DFT results

BeCd2ZnS4 (R3m), (11-20) surface, 9.6 Å film; r2SCAN meta-GGA; calculated lowest direct bandgap 2.408 eV
BaPbI (R3̄m); rev-vdW-DF2; atomic volume 44 Å^3/atom
Pd3Ni3Ge2Si (P-62m); HSE06 hybrid DFT; calculated Eg 0.0 eV
Co4NiVS8 (R3m), neutral V-on-Co antisite (4-fold site), 28-atom cell, from the pure elements; DFT (PBEsol); E_f -0.2 eV
Ca4In2O (I41/amd), (001) surface, 13.7 Å film; r²SCAN+D3(BJ); work function φ 3.2 eV
HfNbTe₄ (P3̄m1), neutral Hf-on-Nb antisite defect, cell size N_atoms = 24; r²SCAN+D3(BJ); mean density of states in a window of roughly ±0.4 eV centred on EF 0.430 states/eV per atom
SrY₂F₈ (C2); DFT-LDA; average electron effective mass 0.76 m0
MgGa₂ (P6₃/mmc); r2SCAN meta-GGA; unit-cell parameter a 4.291 angstrom; lattice constant c 6.907 angstrom; theoretical density 4.939 g/cc; mean NN distance 2.663 angstrom; min. internuclear distance 2.580 angstrom; vs measured: a = 4.343, c = 6.982 Å (diffraction)
In3Al2NP4 (Cm), O substituting for P (next to 1 Al and 3 In), 1 in 12; SG4; calculated energy gap between occupied and unoccupied states 0.000 eV
pyrochlore Lu₂Ti₂O₇, W substituting for Ti, 1-in-8 replacement; DD-PBE0 (remark: doubtful: differences from other cells or methods may come from unequal k-meshes, smearings or other settings); largest on-site spin moment 0.943 μ_B
Sn₄SbP₂ (R3̄m); DFT (PBEsol) (remark: doubtful); mean density of states in a window of roughly ±0.2 eV centred on EF 0.383 states/eV per atom
PdSe6I2, Bi substituting for Se (site 2 of 3) in a sheet, 1 in 24; r²SCAN+D3(BJ) (remark: doubtful: a missing or small moment may come from starting with too little spin, or none); work function φ 5.0 eV
ordered Mo₀.₅W₀.₅O₃ (P1̄); r²SCAN+rVV10; theoretical density 6.360 g/cc; mean NN distance 1.775 angstrom; unit-cell parameter a 5.340 angstrom; lattice constant b 5.341 angstrom; lattice constant c 7.210 angstrom; average distance from Mo to its 4 nearest neighbors 1.835 angstrom
LaGe (Cmcm); PET-OMat-S (machine-learned potential); atomic volume 27 Å^3/atom; vs measured: volume = 26.46 Å³/atom (diffraction)
GaBAsSb (Pmm2), neutral As vacancy, cell size N_atoms = 32; optB88-vdW (remark: doubtful: a label or description may not fit the structure that was computed); mean density of states in a window of roughly ±0.4 eV centred on EF 0.135 states/eV per atom
Ti₄CuZn (P4/mmm); DFT (PBEsol); mean density of states in a window of roughly ±0.2 eV centred on EF 0.897 states/eV per atom; Voigt–Reuss–Hill shear modulus 47.37 GPa; VRH Young's modulus 126.6 GPa; C11 193.7 GPa; C12 65.66 GPa; C13 123.7 GPa
Mg2Si2PAs3 (C2); AM05; calculated largest spacing between adjacent energy levels near the Fermi level 1.169 eV; calculated energy gap between occupied and unoccupied states 1.169 eV
Rb₂BaSn₂Se₄ (C2/m); HSE12; calculated lowest direct bandgap 1.387 eV
La₂PtAl (R3m), Sn substituting for Al, 1-in-8 replacement; vdW-DF3-opt2; mean density of states in a window of roughly ±0.4 eV centred on EF 0.775 states/eV per atom
MnCo₃Al₄ (P4/mmm), (110) surface plane, t_film = 6.0 Å; WC; magnetic moment per atom 0.4 μB per atom
BaNbRhAs₂ (I4̄m2), (100) surface plane, t_film = 6.1 Å; r2SCAN meta-GGA; surface energy γ 1.3 J/m^2
TaV₃Se₁₀ (Pm); r²SCAN+D3(BJ); atomic volume 29 Å^3/atom
AgAlSe₂ (P4₂/m), (101) surface plane, t_film = 17.2 Å; LAK; calculated lowest direct bandgap 2.999 eV; vs measured: bulk AgAlSe2 (chalcopyrite, I-42d): band gap = 2.55 eV
Ni15RhAl16 (Fm-3m); r²SCAN-L; mean density of states in a window of roughly ±0.4 eV centred on EF 0.442 states/eV per atom
GdVO4 (I41/amd), Y substituting for Gd, 1 in 6; DFT (PBEsol); unit-cell parameter a 7.175 angstrom; lattice constant c 6.283 angstrom; average distance from the dopant site to its 8 nearest neighbors 2.365 angstrom; change in cell volume per atom -0.496 %
Cd₂Hg₂STe₃ (Cm), (010) surface plane, t_film = 6.7 Å; r²SCAN+D3(BJ) (remark: doubtful: it includes the strain energy of another functional's geometry); surface energy γ 0.3 J/m^2
Zr₆CuGaGe (P6̄); PET-OMat-S (machine-learned potential); polycrystalline shear wave velocity 2.518 km/s; Debye characteristic temperature from elastic data 308.2 K
Cs₂GeF₂Cl₄ (I4/mmm); SevenNet-l3i5 (machine-learned potential) (remark: without LO-TO splitting); top zone-centre optical mode 530 cm-1
LiC2O2 (C2/m), Si substituting for C (site 2 of 2), 1 in 20; HSE06 hybrid DFT; unit-cell parameter a 7.390 angstrom; lattice constant b 9.560 angstrom; lattice constant c 3.326 angstrom; average distance from the impurity site to its closest neighbour 1.551 angstrom; change in cell volume per atom 1.557 %
La₄Pt₃Au (Pmm2), neutral Au-on-La antisite defect (next to 7 Pt), cell size N_atoms = 32; r²SCAN+SOC; mean density of states in a window of roughly ±0.4 eV centred on EF 0.676 states/eV per atom
ZrPdIn2, (001) film, about 10 Å thick (on the ordered crystal's own axes), with Ga for the outermost In; DFT (PBEsol); mean NN distance 2.707 angstrom; thickness t measured between outermost atomic centres 9.125 angstrom; distance from a substituent to the closest unsubstituted atom of the slab 2.676 angstrom
MoPt₃Cu₂ (P4/mmm); r2SCAN meta-GGA; unit-cell parameter a 2.766 angstrom; lattice constant c 10.99 angstrom; theoretical density 15.97 g/cc; mean NN distance 2.659 angstrom; min. internuclear distance 2.617 angstrom